Calculated properties

Formula, Space group, System, Method, Remark, Result, expt.
SnHfO₃ (tin hafnium oxide), "R3m, No. 160", "-4.5% biaxial strain in the (0001) plane, other dimensions held", LAK, -, ΔE vs. the undeformed cell 78.78 meV per atom; average in-plane stress (σxx + σyy)/2 (tensile > 0) -20.47 GPa, -
ZrVAg, P4/nmm, -, PBEsol, -, mean density of states in a window of roughly ±0.2 eV centred on EF 0.808 states/eV per atom; modulus of rigidity (Hill average) 34.80 GPa; E_Hill 95.62 GPa; stiffness matrix element C11 180.6 GPa; stiffness matrix element C12 95.23 GPa; stiffness matrix element C13 106.8 GPa, -
CoAgCu₃ intermetallic, "R3m, No. 160", -, PBEsol, -, bulk modulus B0 163 GPa, -
Al₇P₂As₃Sb₂, "R3m, No. 160", -, SCAN, doubtful: it includes the strain energy of another functional's geometry, formation energy per atom -0.48 eV atom⁻¹, -
Zr₄NiRu intermetallic, "I422, No. 97", -, MACE-MPA-0 (machine-learned potential), -, lowest Γ-point phonon frequency excluding acoustic modes (imaginary reported as negative) 90.86 cm⁻¹, -
YAlO3, Pnma, at 9 GPa, PBEsol, without LO-TO splitting, highest phonon wavenumber at q = 0 (without LO–TO splitting) 763 cm⁻¹, -
α-Bi₂SeO₅, -, +1.6% uniaxial strain along [001], r²SCAN+D3(BJ), without LO-TO splitting, highest phonon wavenumber at q = 0 (without LO–TO splitting) 817 cm⁻¹, -
BaCaNb₂B₈ (barium calcium niobium boride), "Immm, No. 71", -, r²SCAN+SOC, -, average volume per atom 11.3 Å3/atom, -
NiAlGe (nickel aluminum germanide), "F4̄3m, No. 216", +1.6% uniaxial strain along [110], MS-PBEl, -, "mean density of states in a window of roughly ±0.2 eV centred on EF 0.335 states/eV per atom; ⟨vF⟩ 9.039 10⁵ m/s; ΔE vs. the undeformed cell 1.535 meV per atom; uniaxial stress (+ tensile, − compressive) 2.213 GPa", -
FeCo4Pd, P3m1, -, HSE06, -, theoretical band gap 0.00 eV, -
RuNO₂F₆, "Cmmm, No. 65", at 4.5 GPa, r²SCAN+D3(BJ), -, average volume per atom 11.2 Å3/atom, -
Pd₅Ge (palladium germanide), "R32, No. 155", -, SCAN+rVV10, -, mean density of states in a window of roughly ±0.2 eV centred on EF 0.696 states/eV per atom, -
KBiO₂ (potassium bismuth oxide), "C2/c, No. 15", +1% biaxial strain in the (010) plane, LDA, doubtful: it relaxed to a cell whose proportions differ from the given one's by over 8%, average volume per atom 17.4 Å3/atom, unstrained KBiO2 (C2/c): volume = 18.92 Å³/atom (diffraction)
Ag2CdZn3Al2S8, P1, -, r2SCAN, -, electron effective mass 0.22 m_e, -
Au₅Ag intermetallic, "Cmmm, No. 65", +0.5% uniaxial strain along [010], r2SCAN, -, "mean density of states in a window of roughly ±0.2 eV centred on EF 0.266 states/eV per atom; ΔE vs. the undeformed cell 0.044 meV per atom; uniaxial stress (+ tensile, − compressive) 0.250 GPa", -
Al6PAs4Sb, Pmm2, -, LDA, doubtful: it includes the strain energy of another functional's geometry, formation energy per atom -0.42 eV atom⁻¹, -
AgPS, Pnma, -2.4% biaxial strain in the (001) plane, HSE06, -, average volume per atom 20.5 Å3/atom, -
MgSrCu₂ intermetallic, "P6₃/mmc, No. 194", -, PET-OMat-S (machine-learned potential), -, "stiffness matrix element C44 11.14 GPa; Hill-averaged Poisson ratio 0.318; longitudinal sound velocity vl (polycrystalline) 3.655 km/s; speed of sound (shear waves, polycrystal) 1.889 km/s; Debye temperature from elastic constants 221.0 K", -
AlKSeTe, "I2₁2₁2₁, No. 24", +2.4% uniaxial strain along [010], r2SCAN, -, static relative permittivity 9.1, -
NbTiMo4, Cmm2, -, TPSS, -, mean density of states in a window of roughly ±0.2 eV centred on EF 0.841 states/eV per atom, -
AlRuGa intermetallic, "Pmmm, No. 47", -, HSE06, without LO-TO splitting, highest phonon wavenumber at q = 0 (without LO–TO splitting) 375 cm⁻¹, -
Ni₅Ge (nickel germanide), "Cmmm, No. 65", -, PBEsol, -, average volume per atom 10.7 Å3/atom, -
BeCd₄Se₅ (beryllium cadmium selenide), "I4̄, No. 82", -, HISS, -, theoretical band gap 2.32 eV, -
pentafluorophosphorane, "P6₃/mmc, No. 194", at 1 GPa, r²SCAN+D3(BJ), without LO-TO splitting, highest phonon wavenumber at q = 0 (without LO–TO splitting) 1006 cm⁻¹, -
Cd₃Hg₂ZnS₆ (cadmium mercury zinc sulfide), "P3m1, No. 156", -, r2SCAN, -, reciprocal of the direction-averaged inverse hole effective mass 0.306 m_e, -
BiIn₂SbS₆, "Pmn2₁, No. 31", +0.75% biaxial strain in the (100) plane, MACE-MPA-0 (machine-learned potential), -, lowest Γ-point phonon frequency excluding acoustic modes (imaginary reported as negative) 13.20 cm⁻¹, -
Mg2GeO4, Imma, +1% uniaxial strain along [001], PET-OMat-S (machine-learned potential), -, "ΔE vs. the undeformed cell 0.566 meV per atom; uniaxial stress (+ tensile, − compressive) 1.667 GPa", -
BaCaN12, Pm, -, HSE06, -, Γ-point frequency of the computational cell's topmost phonon branch 2284 cm⁻¹, -
Sc₂TiRh₃ intermetallic, "Cmmm, No. 65", -, rev-vdW-DF2, -, mean density of states in a window of roughly ±0.2 eV centred on EF 0.760 states/eV per atom, -
WMoIrCo intermetallic, "Pmmm, No. 47", -, optPBE-vdW, -, mean density of states in a window of roughly ±0.2 eV centred on EF 0.592 states/eV per atom; ⟨vF⟩ 5.635 10⁵ m/s, -
Cs2GeCl5I, I4mm, -, PBEsol, -, average volume per atom 31.9 Å3/atom, -
Ga5P2AsSb2, I-4m2, -, PET-MAD-S 1.6 (machine-learned potential), -, modulus of rigidity (Hill average) 38.65 GPa; E_Hill 95.97 GPa; stiffness matrix element C11 120.1 GPa; stiffness matrix element C12 22.08 GPa; stiffness matrix element C13 43.63 GPa; stiffness matrix element C33 98.32 GPa, -